{"compound": "GaSbSe", "space_group": "Pnma, orthorhombic", "method": "r2SCAN+rVV10", "cell volume per atom [Å3/atom]": 26.6}
{"compound": "HgIn₄Te₃", "space_group": "P2/c, monoclinic", "method": "r2SCAN+rVV10", "cell volume per atom [Å3/atom]": 29.2}
{"compound": "WPt3", "space_group": "P63/mmc", "method": "DFT (r2SCAN)", "cell volume per atom [Å3/atom]": 15.3}
{"compound": "rock-salt LaTe", "method": "r2SCAN+rVV10", "cell volume per atom [Å3/atom]": 33.7, "experimental value": "volume 33.11 Å³/atom (diffraction)"}
{"compound": "CuBS2", "space_group": "I-42d", "method": "DFT (r2SCAN)", "cell volume per atom [Å3/atom]": 14.1}
{"compound": "Cs₂I₄O₁₁", "space_group": "P2₁, monoclinic", "method": "hybrid DFT (HSE06)", "cell volume per atom [Å3/atom]": 20.2, "experimental value": "Cs2I4O11 (P21/c): volume 19.29 Å³/atom (293 K, diffraction)"}
{"compound": "ScNbN₂", "space_group": "P2₁/m, monoclinic", "method": "DFT (r2SCAN)", "cell volume per atom [Å3/atom]": 10.9}
{"compound": "CdIn", "space_group": "R3̄m, rhombohedral", "method": "DFT (LDA)", "cell volume per atom [Å3/atom]": 22.5}
{"compound": "MoO₃", "space_group": "P6₃/m, hexagonal", "method": "r2SCAN+U", "cell volume per atom [Å3/atom]": 15.4, "experimental value": "MoO3 (Pnma): volume 12.69 Å³/atom (diffraction)"}
{"compound": "MoGeSi", "space_group": "P4/nmm, tetragonal", "method": "DFT (r2SCAN)", "cell volume per atom [Å3/atom]": 14.2}
{"compound": "FeCrO3", "space_group": "R-3", "method": "r2SCAN+U", "cell volume per atom [Å3/atom]": 9.9}
{"compound": "TaWMo₂", "space_group": "Fm3̄m, cubic", "method": "DFT (r2SCAN)", "cell volume per atom [Å3/atom]": 16.1}